SiSn (space group P3m1) by HSE06@PBE -> theoretical E$_{g}$ 0.84 eV
fcc elemental iron by PBE (remark: not the ground state) -> net magnetic moment μ 1.05 μB/atom [expt.: Fe (fcc, Fm-3m): saturation moment per atom = 2.5 μB (film, metastable fcc, epitaxial, high-spin, lattice constant 3.65 A)]
wurtzite boron nitride, -2.4% strain applied along the [11-20] axis by PBE (remark: without LO-TO splitting) -> maximum zone-center phonon frequency (no LO-TO splitting) 1126 cm⁻¹ [expt.: unstrained BN (hexagonal, P63/mmc): highest zone-centre phonon = 1370 cm⁻¹ (Lorentz oscillator parameters from literature infrared data)]
MoFe$_{2}$ (space group P6$_{3}$/mmc) by r2SCAN+rVV10 (remark: doubtful: it includes the strain energy of another functional's geometry) -> E$_{f}$ 0.23 eV atom⁻¹
SnCuAg$_{2}$ (space group Pmm2) by PBEsol -> lattice constant a 4.594 Å, lattice parameter b 5.900 Å, lattice parameter c 4.964 Å, theoretical density 9.824 g/cm³, average distance from each atom to its closest neighbor 2.816 Å
ZrAl$_{2}$SrO$_{6}$ (space group R32) by TPSS (remark: doubtful: it includes the strain energy of another functional's geometry) -> E$_{f}$ -3.11 eV atom⁻¹
PtMg (space group P2$_{1}$3), -1.5% (001) biaxial strain by SevenNet-l3i5 (machine-learned potential) -> elastic strain energy 1.986 meV/atom, average in-plane stress (tensile positive) -1.197 GPa
RhCoRu (space group I4mm), using the RuCoNi cell parameters by PBEsol -> directionally averaged resistivity–mean free path product 4.346 10⁻¹⁶ Ω m², product of resistivity and electron mean free path in the ab plane 3.633 10⁻¹⁶ Ω m², (ρλ)_c 7.158 10⁻¹⁶ Ω m²
SnGeO4 (space group Cmmm), +0.75% shear strain between [100] and [001] by PBEsol -> theoretical min. direct gap 0.964 eV
Mo$_{4}$Ti (space group R-3m), under 2 GPa by PW91 -> N(E) within ~0.2 eV of E$_{F}$ 0.900 states/eV per atom
BaPbZr2O6 (space group I4mm) by LDA (remark: doubtful) -> harmonic mean of the directional hole effective masses 1.077 m₀
TaZr$_{2}$HfN$_{4}$ (space group P3m1) by PBE -> atomic volume 11.6 Å³ per atom
MoHfN$_{2}$ (space group P-3m1), +1.6% biaxial strain in (10-10), no Poisson relaxation by r2SCAN (remark: doubtful: the k-mesh, or the interpolation on it, may be too coarse) -> N(E) within ~0.2 eV of E$_{F}$ 0.276 states/eV per atom, average Fermi velocity 3.487 10⁵ m/s
Ni$_{3}$SO$_{6}$ (space group R3) by PBEsol (remark: not the ground state) -> lowest optical phonon frequency at Γ (imaginary shown as negative) 149.7 cm⁻¹
sodium metagallate (space group P3m1) by LDA -> atomic volume 12.7 Å³ per atom [expt.: NaGaO2 (Pna21): volume = 13.12 Å³/atom (diffraction)]
C$_{3}$Si (space group P-4m2) by RPBE -> static dielectric constant κ 8.8